Task: estimate the HSE06+D3(BJ) result for CH₃Cl (P2₁/c) (remark: doubtful: the cells may differ in a second way, such as a distortion that only some of them made, so their differences needn't come from the stated change).
Answer: orientationally averaged effective hole mass (harmonic average) 3.582 m0

Task: estimate the WC result for MgHg3S2Se2 (R3m) (-1% biaxial strain in the (0001) plane).
Answer: theoretical band gap E_g 0.0 eV

Task: estimate the DFT-PBEsol result for NiPt₂Rh₃ (C2/m).
Answer: mean atomic volume 14 Å3/atom

Q: What does DFT-r2SCAN give for AlPtV₆ (Pm3̄)?
A: The Hill-averaged Poisson ratio is 0.290, the longitudinal wave speed c_L in a polycrystal is 6.533 km s⁻¹, the transverse wave speed c_T in a polycrystalline solid is 3.553 km s⁻¹ and the θ_D^el is 493.6 K.

Q: What does DFT-r2SCAN give for Ag2AlGaSSe3 (P1)?
A: The G_VRH is 17.88 GPa, the aggregate Young's modulus Y (VRH) is 48.30 GPa, the Hill-averaged Poisson ratio is 0.351, the longitudinal wave speed c_L in a polycrystal is 3.913 km s⁻¹ and the transverse wave speed c_T in a polycrystalline solid is 1.876 km s⁻¹.

Task: estimate the DFT-PBEsol result for Cu₆SbSn (P6̄m2).
Answer: bulk modulus 123 GPa

Q: What does DFT-HSE06 give for Ni₄Ti (R3̄m) (remark: doubtful: the cell isn't fully relaxed)?
A: The mean atomic volume is 12 Å3/atom.

Task: estimate the HSE12s result for Ir₂Cu₂Ag₂Ni (P1) (Cm configuration, 82% heteroatomic pairs).
Answer: DOS near E_F (about ±0.4 eV) 0.564 states/eV per atom

Task: estimate the GW (G0W0@HSE06) result for Ag3AuHg2O8 (P-1).
Answer: theoretical band gap E_g 2.2 eV

Task: estimate the DFT-HSE06 result for Cu₂MgSiSSe₃ (Cm) ((001) biaxial strain, ε = -0.8%).
Answer: largest Cu–ligand distance in the first coordination shell 2.444 Å and perpendicular strain ε_⊥ along the (001) normal 1.010 %

Q: What does DFT-HSE06 give for L12 Co₃V ((111) biaxial strain, ε = +1%)?
A: The DOS near E_F (about ±0.2 eV) is 0.314 states/eV per atom and the Fermi velocity averaged over the Fermi surface is 4.922 10⁵ m/s.

Task: estimate the DD-r2SCANH result for C₁₀H₆Tl₂F₄N₄ (C2/m) (pressurized to 3 GPa).
Answer: theoretical band gap E_g 3.8 eV

Q: What does DFT-r2SCAN give for ordered Mg₀.₂₅Cd₀.₅Zn₀.₂₅Te (R3m) ((0001) biaxial strain, ε = -2.25%)?
A: The perpendicular strain ε_⊥ along the (0001) normal is 1.719 %.

Q: What does DFT-PBEsol give for CoMn₂Ge (F4̄3m) (pressurized to 8 GPa)?
A: The total magnetic moment per atom is 0.8 μB per atom.
Experiment gives CoMn2Ge (F-43m) at ambient pressure a saturation moment per atom of 0.7475 μB (polycrystal, 5 K, SQUID).

Task: estimate the DFT-r2SCAN result for AuCs₂Sb (Cmcm).
Answer: ΔE_f -0.6 eV per atom

Q: What does HISS give for SnPbAs2 (R3m)?
A: The DOS near E_F (about ±0.2 eV) is 0.413 states/eV per atom and the Fermi velocity averaged over the Fermi surface is 7.741 10⁵ m/s.

Task: estimate the SevenNet-0 (machine-learned potential) result for B2 MgO.
Answer: mean atomic volume 9 Å3/atom
Experimentally, MgO (Fm-3m) has a volume of 9.33 Å³/atom (diffraction).

Q: What does r2SCAN+rVV10 give for Ru₄Zr₂HfGe₄ (Immm)?
A: The mean atomic volume is 16 Å3/atom.

Task: estimate the DFT-r2SCAN result for Ga₅Co₄Rh (P4/mmm).
Answer: total magnetic moment per atom 0.2 μB per atom

Q: What does DFT-PBEsol give for KAsZr₂O₆ (Amm2) (pressurized to 6 GPa)?
A: The electron band mass is 0.95 m0.

Q: What does DFT-r2SCAN give for Sc₂GeO₅ (C2/c) (uniaxial strain ε = -1% along [010])?
A: The theoretical minimum vertical band gap is 5.004 eV.

Task: estimate the DFT-PBEsol result for ordered Zr₀.₅Ti₀.₅O₂ (Pmmm).
Answer: ΔE_f -3.3 eV per atom
Experiment gives ZrTiO4 (alloy, Pbcn) a formation enthalpy of -2024 kJ/mol (298 K, oxide-melt solution calorimetry).

Q: What does DFT (LDA) give for Ga₂ZnPt₂ (P3̄m1)?
A: The DOS near E_F (about ±0.2 eV) is 0.292 states/eV per atom, the G_VRH is 50.87 GPa, the aggregate Young's modulus Y (VRH) is 138.6 GPa, the c11 is 226.9 GPa, the c12 is 123.0 GPa and the c13 is 130.8 GPa.

Task: estimate the DFT-HSE06 result for CoFe₃Mn (I4mm) (remark: doubtful: it includes the strain energy of another functional's geometry).
Answer: ΔE_f 0.1 eV per atom

Q: What does DFT-r2SCAN give for Ga₂MnBa₂O₆ (R3̄m) (pressurized to 5 GPa)?
A: The maximum local spin moment is 2.930 μB.

Q: What does PET-OMat-S (machine-learned potential) give for ZnMg₃CsNAs₂ (Pmm2)?
A: The min. optical phonon freq. at Γ (imag. as negative) is -111.9 cm-1.

Q: What does DFT-PBEsol give for AgHg₂La₈ (C2/m)?
A: The mean atomic volume is 30 Å3/atom.

Q: What does DFT-PBEsol give for Fe7Mn3 (P3m1)?
A: The mean atomic volume is 10 Å3/atom.

Task: estimate the optB88-vdW result for In₄Rh₆NbTi (Cmmm).
Answer: DOS near E_F (about ±0.4 eV) 0.695 states/eV per atom

Q: What does DFT-r2SCAN give for HgPb₄Se₅ (I4/mmm)?
A: The ΔE_f is -0.5 eV per atom.

Q: What does DFT (LDA) give for CsMg₄SbBi₂ (P4/mmm)?
A: The θ_D^el is 197.4 K.

Task: estimate the DFT-PBEsol result for Rh₃MnHf₄ (P4/mmm) (uniaxial strain ε = +0.8% along [110]).
Answer: mean atomic volume 16 Å3/atom